Calculated properties

When rocksalt InTe (gap: HSE06, wavelength: 193, period: 100, width: 30, height: 150) is calculated with Meep, on PBEsol, the wire-grid extinction ratio at 193 nm is 15.1 dB and the wire-grid transmittance at 193 nm is 29 %.

When ordered Ba$_{0.75}$Sr$_{0.25}$O (Pm$\bar{3}$m, no. 221) is calculated with HSE06, the calculated band gap is 3.45 eV.

We ran r2SCAN+rVV10 on SrP$_{2}$ (P2$_{1}$/c, no. 14) and found that its density is 3.44 g/cm³, its energy above competing phases is 2 meV/atom and its cohesive energy is 3.98 eV/atom.

When Sc3Te2Se2 (C2/m) is calculated with r2SCAN+rVV10, the density is 5.19 g/cm³, the energy above competing phases is 15 meV/atom, the cohesive energy is 5.00 eV/atom and the states at Fermi level is 0.32 per eV per atom.

We ran Boltzmann equation in r2SCAN+rVV10 on Bi$_{3}$InSe$_{6}$ (R3m, no. 160) and found that its share of the lattice thermal conductivity that is tunnelling between modes at 300 K by the Boltzmann equation in r2SCAN is 17.00 %, its mean width of the phonons, as a share of their frequency, at 300 K by the Boltzmann equation in r2SCAN is 5.30 % and its mean lattice thermal conductivity at 300 K by the Boltzmann equation in r2SCAN is 1.00 W/(m K).

We ran r²SCAN on CaZr5O11 (Cmcm) (remark: with a line 97% as strong at 172 cm⁻¹) and found that its strongest Raman line above 50 cm⁻¹ is 619 cm⁻¹.

We ran r2SCAN+rVV10 on InAs$_{2}$Te$_{4}$ (R$\bar{3}$m, no. 166) and found that its net magnetic moment is 0.00 μB/atom.

When α-Na2PtO3 (C2/c) is calculated with r²SCAN, the volume is 11.2 Å³/atom. In experiments on Na2PtO3 (C2/c), the volume is 11.23 Å³/atom (diffraction).

When the (215) surface of La3Al2O7 (I4/mmm) is calculated with r²SCAN, the surface energy is 1.30 J/m2.

When ScPdCu$_{4}$ (F$\bar{4}$3m, no. 216) is calculated with r²SCAN, the formation energy is -0.35 eV/atom.

We ran r²SCAN on monoclinic BiCrO$_{3}$ and found that its net magnetic moment is 0.00 μB/atom. Experiment gives it a saturation moment per atom of 0.01 μB (in a saturating field, approximate weak net moment of antiferromagnet, below 120 K).

When Cu4GeS4 (P21/c) is calculated with r²SCAN, the bulk modulus is 76 GPa.

We ran r²SCAN on the (10$\bar{1}$1) surface plane of BiMn$_{2}$O$_{6}$ (P$\bar{3}$1m, no. 162) and found that its work function is 6.57 eV.

When PbSe$_{2}$ (Fd$\bar{3}$m, no. 227) is calculated with HSE06, the calculated least direct gap is 0.28 eV.

When ScHf$_{3}$N (Pmn2$_{1}$, no. 31) is calculated with the bands' velocities (r2SCAN, with PBEsol's spin-orbit correction), the plasma energy in r2SCAN, with any correction for spin-orbit coupling is 1.81 eV.

When LaRhI (P$\bar{3}$m1, no. 164) (temperature: 30) is calculated with Boltzmann equation in r2SCAN+rVV10, the mean width of the phonons, as a share of their frequency, at 30 K by the Boltzmann equation in r2SCAN is 0.07 % and the share of the lattice thermal conductivity that is tunnelling between modes at 30 K by the Boltzmann equation in r2SCAN is 0.05 %.